Computed values

As measured, TiC (Fm-3m) has a volume of 10.13 Å³/atom (diffraction). Calculations on rock-salt TiC (space group Fm-3m) with r2SCAN yield a volume of 10.1 Å³ per atom. Calculations on the (311) surface of LiRu2Si (space group Fm-3m) with r2SCAN yield a surface energy of 1.94 J/m². Calculations on TcReTl₂Se₄ (space group R-3) with r²SCAN+rVV10 yield a theoretical band gap of 0.95 eV. Calculations on Cu₃CsO₂ (space group P-3m1) (temperature: 900, bands: hse06, carriers: electrons, doping: 19) with AMSET without the carriers' screening of phonons (r²SCAN's bands fitted to HSE06's, with spin-orbit coupling) yield a mobility of electrons at 900 K by AMSET of 2 cm²/(V s), a mobility of electrons at 900 K by AMSET along the second-best axis of 2 cm²/(V s), a share of polar phonons in the pure crystal's scattering of electrons at 900 K of 98 %, a rate at which polar phonons scatter electrons in the pure crystal at 900 K of 809.5 per ps, a mobility with 10¹⁹ electrons per cm³ at 900 K by AMSET of 2 cm²/(V s) and a conductivity with 10¹⁹ electrons per cm³ at 900 K by AMSET of 3 S/cm. Calculations on Ga₂ZnIr₂RuGe₂ (space group Pnn2) (temperature: 300) with Boltzmann equation in PET-MAD, on a structure that the potential relaxed and DFT didn't yield a share of the lattice thermal conductivity that is tunnelling between modes at 300 K by the Boltzmann equation in a learned potential of 46.56 %, a share of the heat-carrying phonons' scattering that is by four-phonon collisions at 300 K by the Boltzmann equation in a learned potential of 14.5 %, a free path beyond which half of the heat is carried at 300 K by the Boltzmann equation in a learned potential of 5.1 nm, a lattice thermal conductivity along a at 300 K by the Boltzmann equation in a learned potential of 0.82 W/(m K), a lattice thermal conductivity along b at 300 K by the Boltzmann equation in a learned potential of 0.96 W/(m K) and a lattice thermal conductivity along c at 300 K by the Boltzmann equation in a learned potential of 0.92 W/(m K). Calculations on schafarzikite-type NiSb₂O₄ with r²SCAN+U yield a theoretical least direct gap of 2.44 eV. With r2SCAN, we obtain for ordered Mg₀.₅Zn₀.₅GeAs₂ (space group I-4) a formation energy of -0.28 eV per atom. With r2SCAN, we obtain for barium metaniobate (BaNb₂O₆) (space group Cm) a bulk modulus of 126 GPa. With r²SCAN+rVV10, we obtain for HgCdAs2P2 (space group C2) a theoretical band gap of 0.90 eV. With revTPSS, we obtain for NbV2 (space group Fd-3m) a volume of 14.9 Å³ per atom. With HSE06, we obtain for TlYTe4 (space group P4/mcc) a theoretical least direct gap of 1.21 eV. With r2SCAN, we obtain for Ta₂HfTeO₁₀(001) (space group I-4m2) (remark: may be polar) a surface energy of 1.09 J/m². With r2SCAN, we obtain for Ni3Ga2SbO8 (space group R-3m) a formation energy of -1.49 eV per atom. With r²SCAN+rVV10, we obtain for W₃VSe₅S₃ (space group R3m) a net magnetic moment of 0.04 μB per atom. Experimentally, ZnS (8-layer polytype, P63mc) has a volume of 19.71 Å³/atom (diffraction). With HSE06, we obtain for rock salt zinc sulphide (space group Fm-3m) a volume of 16.4 Å³ per atom. Calculations on TiPrN₂ (space group Pmmn) with r2SCAN yield a volume of 13.7 Å³ per atom.